Calculated properties

According to CAM-B3LYP, a Zr_Ta center in Ca2LaTaO6 (space group R-3, no. 148) (1 out of 7) has a computed widest band gap in the vicinity of the Fermi level of 5.450 eV, a computed electronic gap between occupied and empty levels of 2.842 eV, a net spin magnetic moment per cell of 1 μB and a max. atomic spin moment m_s of 0.171 μB.
At the DD-r2SCANH level, a vanadium substitutional on antimony (3-fold site) in orthorhombic Sb2S3 (dopant: V, 6.25%) shows a computed widest band gap in the vicinity of the Fermi level of 1.237 eV, a computed electronic gap between occupied and empty levels of 1.237 eV, a net spin magnetic moment per cell of 2 μB and a max. atomic spin moment m_s of 1.885 μB. In experiments on undoped Sb2S3 (Pnma), the band gap is 1.62 eV.
At the HSE06 level, a neutral Cd-on-Hg antisite (next to 1 Se and 3 Te) in Cd4Hg2SeTe5 (space group P3m1) (36-atom cell) shows a computed widest band gap in the vicinity of the Fermi level of 0.769 eV and a computed electronic gap between occupied and empty levels of 0.769 eV.
At the HSE06 level, a Sr_Pb center (site 1 of 2) in Pb2VO2F5 (space group P-1, no. 2) (1 out of 8) shows a computed widest band gap in the vicinity of the Fermi level of 4.265 eV and a computed electronic gap between occupied and empty levels of 4.265 eV.
At the DD-RSH-CAM level, RbMg4Bi3 (space group P4/mmm) shows a computed widest band gap in the vicinity of the Fermi level of 0.972 eV and a computed electronic gap between occupied and empty levels of 0.972 eV.
According to HSE06+D3(BJ), Pd substituting for Ni in O1-NiO2 (space group P-3m1) (1 in 18) has a computed widest band gap in the vicinity of the Fermi level of 2.408 eV and a computed electronic gap between occupied and empty levels of 2.408 eV.
According to DD-r2SCANH, Ga substituting for Zn (site 1 of 2) in Sn3ZnO4 (space group Amm2) (1 in 4) has a computed widest band gap in the vicinity of the Fermi level of 1.308 eV, a computed electronic gap between occupied and empty levels of 1.308 eV, a net spin magnetic moment per cell of 1 μB and a max. atomic spin moment m_s of 0.312 μB.
At the HSE06 level, SiGe (space group C2, no. 5) shows a computed widest band gap in the vicinity of the Fermi level of 1.024 eV and a computed electronic gap between occupied and empty levels of 1.024 eV. Measurements on Si0.5Ge0.5 (alloy, amorphous) find an optical gap of 1.43 eV (film, hydrogenated a-Si,Ge:H, about 50 at.% Ge, magnetron sputtered, Tauc plot).
At the HSE06+D3(BJ) level, Hf2PtS4Se2 (space group P3m1, no. 156) shows a computed widest band gap in the vicinity of the Fermi level of 0.772 eV and a computed electronic gap between occupied and empty levels of 0.772 eV.
At the HSE06 level, a neutral Br-on-Cl antisite in Li2ClBr (space group P-4m2) (32-atom cell) shows a computed widest band gap in the vicinity of the Fermi level of 6.488 eV and a computed electronic gap between occupied and empty levels of 6.488 eV.
According to PBE0, a Te_Cu center in triclinic CuWO4 (space group P-1, no. 2) (1 out of 4) (remark: not the ground state; doubtful: the cell isn't fully relaxed) has a computed widest band gap in the vicinity of the Fermi level of 1.115 eV, a computed electronic gap between occupied and empty levels of 1.115 eV, a net spin magnetic moment per cell of 1 μB and a max. atomic spin moment m_s of 0.793 μB. In the lab, undoped CuWO4 (P-1) shows a band gap of 2.3 eV.
At the DD-RSH-CAM level, an As_V center in shcherbinaite (V2O5) (dopant: As, 25%) shows a computed widest band gap in the vicinity of the Fermi level of 3.760 eV and a computed electronic gap between occupied and empty levels of 3.760 eV. Measurements on undoped V2O5 (Pmmn) find a band gap of 2.2 eV (indirect).
According to r2SCAN, a neutral Se_Ge center in Cs2GeSe4 (space group P-1, no. 2) (28-atom simulation cell) has a computed widest band gap in the vicinity of the Fermi level of 1.265 eV and a computed electronic gap between occupied and empty levels of 1.265 eV.
At the r2SCAN+D3(BJ) level, Ti2Sn3S6Se4 (space group P3m1, no. 156) shows a computed widest band gap in the vicinity of the Fermi level of 0.333 eV and a computed electronic gap between occupied and empty levels of 0.333 eV.
According to GW (G₀W₀@r2SCAN), an In_Sn center in SnH2F2 (space group P21, no. 4) (1 out of 6) (remark: doubtful) has a computed widest band gap in the vicinity of the Fermi level of 2.921 eV.
At the HSE06 level, Ba2YbNbO6 (space group Fm-3m, no. 225) (remark: 4f levels left out) shows a computed widest band gap in the vicinity of the Fermi level of 4.490 eV and a computed electronic gap between occupied and empty levels of 4.490 eV.
At the r2SCAN level, a neutral Hg_i center in Hg2SSe (space group I-42d, no. 122) (32-atom simulation cell) shows a computed widest band gap in the vicinity of the Fermi level of 0.311 eV and a computed electronic gap between occupied and empty levels of 0.311 eV.
At the HSE06 level, an As_S center in Ag2CdSnS2Se2 (space group Fmm2, no. 42) (1 out of 8) shows a computed widest band gap in the vicinity of the Fermi level of 0.492 eV and a computed electronic gap between occupied and empty levels of 0.000 eV.
According to HSE06, Mg2HgS3 (space group Fdd2) has a computed widest band gap in the vicinity of the Fermi level of 2.777 eV and a computed electronic gap between occupied and empty levels of 2.777 eV.
At the DD-PBE0 level, a neutral Na vacancy (site 2 of 2) in Na2ZnGeO4 (space group Pc) (32-atom cell) shows a computed widest band gap in the vicinity of the Fermi level of 4.326 eV, a computed electronic gap between occupied and empty levels of 1.543 eV, a net spin magnetic moment per cell of 1 μB and a max. atomic spin moment m_s of 0.625 μB.
At the PBEsol level, a neutral V_P center (site 2 of 6) in In3GaAl2P6 (space group Pm, no. 6) (24-atom simulation cell) (remark: doubtful) shows a computed widest band gap in the vicinity of the Fermi level of 0.472 eV.
At the LDA level, a P_C center in LaCO (space group C2/m, no. 12) (1 out of 8) (remark: doubtful: the moment doesn't fit the electron count, so bands are partly filled on this k-mesh) shows a computed widest band gap in the vicinity of the Fermi level of 1.574 eV and a computed electronic gap between occupied and empty levels of 0.000 eV.
According to HSE06, a neutral Te_i center in MgZn7SeTe7 (space group Cm, no. 8) (32-atom simulation cell) has a computed widest band gap in the vicinity of the Fermi level of 1.497 eV and a computed electronic gap between occupied and empty levels of 1.497 eV.
At the MS0 level, LaSe2 (space group C2/m) shows a computed widest band gap in the vicinity of the Fermi level of 1.267 eV and a computed electronic gap between occupied and empty levels of 1.267 eV. As measured, LaSe2 (P21/c) has a band gap of 1.06 eV (film, optical transmission).
At the r2SCAN+rVV10 level, Sn5S8Se2 (space group P-3m1, no. 164) shows a computed widest band gap in the vicinity of the Fermi level of 1.087 eV and a computed electronic gap between occupied and empty levels of 1.087 eV. In experiments on SnS1.6Se0.4 (alloy, P-3m1), the optical gap is 1.9 eV (300 K, piezoreflectance).
At the HISS level, a Nb_Hf center (next to 4 Se and 2 Te) in Hf3ZrSe5Te3 (space group P1, no. 1) (1 out of 6) shows a computed widest band gap in the vicinity of the Fermi level of 0.235 eV and a computed electronic gap between occupied and empty levels of 0.235 eV.
At the RS-DDH level, a neutral In_Ga center (next to 2 P and 2 Sb) in InGa2P2Sb (space group Cm, no. 8) (36-atom simulation cell) shows a computed widest band gap in the vicinity of the Fermi level of 0.986 eV and a computed electronic gap between occupied and empty levels of 0.986 eV.
At the DD-r2SCANH level, a neutral S_Pt center (site 2 of 2) in HfSn2Pt2S10 (space group P3m1, no. 156) (45-atom simulation cell) shows a computed widest band gap in the vicinity of the Fermi level of 0.934 eV and a computed electronic gap between occupied and empty levels of 0.934 eV.
At the revTPSS level, ScIn3Al4N8 (space group P3m1) shows a computed widest band gap in the vicinity of the Fermi level of 0.718 eV and a computed electronic gap between occupied and empty levels of 0.718 eV.
According to MS1, a neutral In_Al center in InGaAl2P4 (space group Pmm2, no. 25) (64-atom simulation cell) has a computed widest band gap in the vicinity of the Fermi level of 1.971 eV and a computed electronic gap between occupied and empty levels of 1.971 eV.
According to HISS, a Sn_Bi center in Ca2ScBiO6 (space group P21/c, no. 14) (1 out of 4) has a computed widest band gap in the vicinity of the Fermi level of 3.631 eV, a computed electronic gap between occupied and empty levels of 0.315 eV, a net spin magnetic moment per cell of 1 μB and a max. atomic spin moment m_s of 0.305 μB.
At the HSE06 level, a Cd_Ti center in orthorhombic perovskite BaTiO3 (1 out of 8) (remark: doubtful: the moment doesn't fit the electron count, so bands are partly filled on this k-mesh) shows a computed widest band gap in the vicinity of the Fermi level of 3.237 eV, a computed electronic gap between occupied and empty levels of 0.000 eV, a net spin magnetic moment per cell of 1.5 μB and a max. atomic spin moment m_s of 0.116 μB. When undoped BaTiO3 (tetragonal, P4mm) is measured, the band gap is 3.2 eV (approximate).